Computed values

Calculations on C11b Hf₂Cu with r2SCAN meta-GGA yield a near-Fermi-level density of states (DOS, window half-width ≈ 0.2 eV) of 0.462 states/eV per atom and a Fermi velocity averaged over the Fermi surface of 3.999 10⁵ m/s.
Calculations on Ba₃Hf₃Al₂ (No. 115) with SCAN (remark: doubtful: it includes the strain energy of another functional's geometry) yield a formation energy from the elements of 0.49 eV atom⁻¹.
With DFT (PBEsol), we obtain for Cu2AgSn (Fm-3m) (+2.25% biaxial strain in the (001) plane) an atomic volume of 15.3 Å^3/atom.
With DFT (PBEsol), we obtain for Cs₃CuO (No. 194) a lattice constant a of 7.766 Å, a c-axis length of 6.979 Å, a volumetric mass density of 4.357 g/cm³, a mean NN distance of 2.986 Å, a minimum first-shell coordination distance d_min of Cu of 3.884 Å and a maximum first-shell bond length around copper of 4.203 Å.
With DFT (PBEsol), we obtain for Sc₃In₂N₅ (No. 166) ((0001) in-plane biaxial strain of -1.5%) a calculated VBM–CBM gap of 1.01 eV.
With revTPSS, we obtain for CdGeSe₂ (No. 187) (remark: doubtful: it includes the strain energy of another functional's geometry) a formation energy from the elements of -0.13 eV atom⁻¹.
With BLYP, we obtain for SrAl₂SnO₆ (No. 146) (remark: doubtful: it includes the strain energy of another functional's geometry) a formation energy from the elements of -2.61 eV atom⁻¹.
With MACE-MPA-0 (machine-learned potential), we obtain for YSc₃In₂N₆ (No. 8) (ε = -2.25% along [100], all other strain components zero) an E_strained − E_unstrained of 5.690 meV/atom and a stress along the uniaxial loading direction (positive for tension) of -6.848 GPa.
With HSE06 hybrid DFT, we obtain for ScBi₂AlO₆ (No. 146) a calculated VBM–CBM gap of 3.97 eV.
With SevenNet-l3i5 (machine-learned potential), we obtain for Nb2Se5 (I4/mmm) an atomic volume of 42.6 Å^3/atom.
Calculations on Pb₃PtS₈ (No. 166) with GLLB-SC yield a directional harmonic mean hole mass ⟨1/mh*⟩⁻¹ of 1.652 m_0.
With r2SCAN meta-GGA, we obtain for LiTi₃O₄ (No. 65) (under 15 GPa pressure) an atomic volume of 8.5 Å^3/atom.
Calculations on BaSnS₃ (No. 194) with revPBE yield a formation energy from the elements of -1.08 eV atom⁻¹.
Calculations on α-MoSi₂ (No. 139) with r2SCAN meta-GGA yield a shear sound speed (polycrystalline) of 5.578 km/s and a Debye temperature (elastic) of 768.8 K. In the lab, MoSi2 (I4/mmm) shows a Debye temperature of 759 K (single crystal, from elastic constants, from pulse-echo elastic constants at room temperature).
Calculations on In₂Ga₃Al₃N₈ (No. 6) with DFT (PBEsol) yield a conduction-band effective mass of 0.18 m_0.
Calculations on cubic LiI with r2SCAN meta-GGA (remark: doubtful) yield a conduction-band effective mass of 0.56 m_0.
Calculations on GeSi₃ (No. 160) (under 3 GPa pressure) with PET-OMAD-S (machine-learned potential) yield a lowest zone-centre optic mode frequency (negative when imaginary) of 77.77 cm⁻¹.
Calculations on ScInO₃ (No. 161) ((0001) in-plane biaxial strain of +1.2%) with DFT (PBEsol) yield an E_strained − E_unstrained of 3.393 meV/atom and a ⟨σ∥⟩ (tension positive) of 3.853 GPa.
Calculations on ThPtSn (F-43m) with r2SCAN meta-GGA yield a volumetric mass density of 11.54 g/cm³, a mean NN distance of 2.943 Å, a lattice constant a of 6.797 Å and an average of the 8 shortest interatomic distances from the Pt site of 2.943 Å. In experiments on it, a = 6.736 Å.
With PBE+D3(BJ), we obtain for BiSbTe3 (R3m) (-0.75% biaxial strain in the (0001) plane) a lattice constant a of 4.298 Å, a c-axis length of 30.31 Å, a volumetric mass density of 7.331 g/cm³, a mean NN distance of 3.056 Å, a minimum first-shell coordination distance d_min of Bi of 3.057 Å and a maximum first-shell bond length around bismuth of 3.228 Å.
With DFT (PBE), we obtain for TaTiPd₂Si₄ (No. 6) a near-Fermi-level density of states (DOS, window half-width ≈ 0.2 eV) of 0.349 states/eV per atom.
With PET-OMAD-S (machine-learned potential), we obtain for RuRh (No. 10) ((010) in-plane biaxial strain of +2.25%) an E_strained − E_unstrained of 24.51 meV/atom and a ⟨σ∥⟩ (tension positive) of 12.58 GPa.
With PET-OMat-S (machine-learned potential), we obtain for InGaP₂ (No. 156) (under +3.6% shear between [11̄00] and [112̄0]) (remark: without LO-TO splitting) an ω_max(Γ) of 339 cm⁻¹. Measurements on unstrained InGaP2 (alloy, F-43m) find a highest zone-centre phonon of 372 cm⁻¹ (infrared transmission).
Calculations on Al2GaSbAs2 (Immm) (at 2 GPa) with r2SCAN meta-GGA yield a calculated VBM–CBM gap of 0.00 eV.
With PET-OMat-S (machine-learned potential), we obtain for CaTi₄S₈ (No. 166) (-1% [112̄0] uniaxial strain) an atomic volume of 21.2 Å^3/atom.
Calculations on MgZnTe₂ (No. 160) (-0.5% [112̄0] uniaxial strain) with vdW-DF-cx yield an atomic volume of 31.9 Å^3/atom.
Calculations on Na3As-type Rb3As (P63/mmc) (-2% biaxial strain in the (0001) plane) with MACE-MPA-0 (machine-learned potential) yield a lowest zone-centre optic mode frequency (negative when imaginary) of 36.32 cm⁻¹.
With DFT (PBE), we obtain for Al₃As₂Sb (No. 6) a calculated VBM–CBM gap of 0.90 eV.
Calculations on B2 CoFe (Pm-3m) with rSCAN yield a near-Fermi-level density of states (DOS, window half-width ≈ 0.2 eV) of 0.387 states/eV per atom, a Fermi velocity averaged over the Fermi surface of 6.118 10⁵ m/s, a spin polarisation in the vicinity of the Fermi level of -32.56 %, a largest atomic spin magnetic moment of 3.023 μB and a ΔE relative to Pmm2 of -95.85 meV/atom. Experimentally, it has an ordered moment of 3 μB (CuZn type, for Fe, ordered state).
With DFT (PBE), we obtain for TaVZr₂Si₄ (No. 47) (under 2.5 GPa pressure) a near-Fermi-level density of states (DOS, window half-width ≈ 0.2 eV) of 0.473 states/eV per atom.
Calculations on Mn₃NiN (No. 221) (+0.75% [001] uniaxial strain) with DFT (PBEsol) yield a volumetric mass density of 7.577 g/cm³, a mean NN distance of 2.019 Å, a minimum first-shell coordination distance d_min of Mn of 1.861 Å, a maximum first-shell bond length around manganese of 1.879 Å and an average transverse strain of -0.182 %.
With HSE06 hybrid DFT, we obtain for cubic double perovskite Ba₂AgO₆I (under 3 GPa pressure) a calculated direct band gap of 1.052 eV.